Within r2SCAN, Ta7B2 [No. 119] is found to have a magnetic moment per atom of 0.00 μ_B/atom. Within HSE06, Al7Te10 [No. 155] is found to have a theoretical VBM–CBM gap of 2.12 eV. Sb2S3 [No. 62] was studied in HSE06+D3, where its magnetic moment per atom equals 0.00 μ_B/atom. W3Se2S12 [No. 1] was studied in r2SCAN+D4, where its magnetic moment per atom equals 0.00 μ_B/atom. Within r2SCAN, SrMn2Co2Al2Si2 [P4mm] is found to have a highest magnetic moment on any atom of 3.23 μB, a spontaneous magnetization of 0.00 T, a magnitude of the spin polarisation P at the Fermi energy of 0.00 % and an energy of the lowest non-ferromagnetic order relative to the ferromagnetic state of -39 meV per magnetic atom. Within r2SCAN, half-Heusler BiPdLa is found to have a volume per atom of 27.7 Å^3/atom. Within HSEsol, CaCs2Se2 [No. 72] is found to have a magnetic moment per atom of 0.00 μ_B/atom. Ni4Si3 [Pnma] (no spin) was studied in r2SCAN, where its formation enthalpy equals -0.47 eV atom⁻¹. Within r2SCAN, RuW2C [No. 164] is found to have a theoretical density of 15.79 g/cm3, a ΔE vs. competing phases of 156 meV/atom, a cohesive energy of 7.41 eV atom⁻¹ and an electronic DOS g(EF) of 0.70 per eV per atom. MgSc4Si2 [No. 72] was studied in r2SCAN, where its theoretical density equals 2.98 g/cm3, its ΔE vs. competing phases equals 28 meV/atom, its cohesive energy equals 4.48 eV atom⁻¹ and its electronic DOS g(EF) equals 0.63 per eV per atom. Within r2SCAN+U, MoMnBO4 [No. 62] is found to have a shear elastic modulus of 85 GPa and a tensile modulus of 221 GPa. TaFeO4 [No. 88] was studied in r2SCAN, where its volume per atom equals 10.2 Å^3/atom. Within r2SCAN+rVV10, KNbSe2 [P21/m] is found to have a volume per atom of 23.0 Å^3/atom. When KNbSe2 (P63/mmc) is measured, the volume is 22.34 Å³/atom (diffraction). Within HSE06, ReSi18N30H11 [No. 1] is found to have a theoretical smallest valence-to-conduction band separation at the same k-point of 1.71 eV. Mg3VO4 [R-3m] was studied in r2SCAN+U, where its theoretical smallest valence-to-conduction band separation at the same k-point equals 2.70 eV. Cu4SO4Te [No. 198] was studied in r2SCAN+rVV10, where its formation enthalpy equals -0.66 eV atom⁻¹.